| compound | symmetry | system | theory | calculated lowest direct bandgap [eV] | measured |
|---|---|---|---|---|---|
| Ta3SeI7 | P6_3mc, No. 186 | pressure: 4 GPa | PBE0@PBE | 1.907 | - |
| rock-salt KF | - | pressure: 8 GPa | GW (G0W0 from PBE) | 10.65 | KF (Fm-3m) at ambient pressure: band gap 10.8 eV |
| LaInV2O8 | I-4m2, No. 119 | - | PBE | 2.078 | - |
| ordered In0.2Al0.8Sb | R3m, No. 160 | pressure: 1 GPa | PBE0 | 2.227 | - |